DFT-PBEsol predicts that FeNbSe₄ in P2/m, no. 10 (under 2 GPa) has a D(E) averaged from about 0.2 eV below to about 0.2 eV above E_F of 0.637 states/eV per atom and a max. atomic spin moment m_s of 0.000 μ_B.
HSE06@PBE gives GaAl₃P₃As in Cm, no. 8 (ε_biax = +2% in the (001) plane, all other strains zero) a calculated smallest valence-to-conduction band gap at the same k-point of 2.416 eV.
DFT-PBE gives Au in Fm-3m an atomic volume of 17.9 Å³/atom. In experiments on Au (Fm-3m), the volume is 16.96 Å³/atom (diffraction).
HSE06+D3(BJ) predicts that a sheet of Sb2Se2Te (+0.75% biaxial strain in its plane) (remark: doubtful: it includes the strain energy of another functional's geometry) has a strain energy of 3.846 meV/atom.
hybrid DFT (HSE06) gives CdMnTe₂ in Cm, no. 8 a total magnetic moment per atom of 0.00 Bohr magnetons per atom.
DFT-PBEsol gives Mn2Fe3Ni7 in Fmmm (+0.5% biaxial strain in the (001) plane) an a-axis length of 4.988 angstrom, a cell length b of 7.034 angstrom, a cell parameter along the c axis of 14.95 angstrom, a density of 8.716 g/cm^3, an average nearest-neighbor distance of 2.467 angstrom and a shortest center-to-vertex distance in the Mn coordination polyhedron of 2.488 angstrom.
CHGNet 0.3.0+D3(BJ) (machine-learned potential) predicts that Mg₃SeTe₂ in P3m1, no. 156 (under biaxial strain of +1% in the (0001) plane) has an atomic volume of 30.5 Å³/atom.
DFT (LDA) gives CoAl₂ in P3̄m1, no. 164 a total magnetic moment per atom of 0.13 Bohr magnetons per atom.